First-principles data

PBEsol predicts that MgZn3S4 (P3m1) (ε_biax = +3% in the (0001) plane) (remark: without LO-TO splitting) has a highest optical phonon frequency at Γ of 370 cm⁻¹. PBEsol predicts that L12 LaPb3 (remark: without LO-TO splitting) has a highest optical phonon frequency at Γ of 120 cm⁻¹. PET-OMat-S (machine-learned potential) predicts that Hf4Ti2SiGeO16 (P-4m2) (remark: without LO-TO splitting) has a highest optical phonon frequency at Γ of 962 cm⁻¹. r²SCAN+rVV10 gives rock-salt NaBr (remark: doubtful; without LO-TO splitting) a highest optical phonon frequency at Γ of 146 cm⁻¹. In experiments on NaBr (Fm-3m), the highest zone-centre phonon is 135 cm⁻¹ (film, far-infrared transmission). SevenNet-0 (machine-learned potential) gives a 2D form of TaS2 (-1% equibiaxial in-plane strain) (remark: without LO-TO splitting) a highest optical phonon frequency at Γ of 353 cm⁻¹. PBEsol gives InAlPSb (Pmm2) (+2.4% uniaxial strain along [001]) (remark: without LO-TO splitting) a highest optical phonon frequency at Γ of 362 cm⁻¹. PBE predicts that C11b WSi2 (ε_biax = -1.5% in the (100) plane) (remark: without LO-TO splitting) has a highest optical phonon frequency at Γ of 460 cm⁻¹. In the lab, WSi2 (I4/mmm) shows a highest zone-centre phonon of 450 cm⁻¹ (film, Raman scattering). PET-OMat-S (machine-learned potential) gives In4Ga3P6As (R3m) (remark: without LO-TO splitting) a highest optical phonon frequency at Γ of 350 cm⁻¹.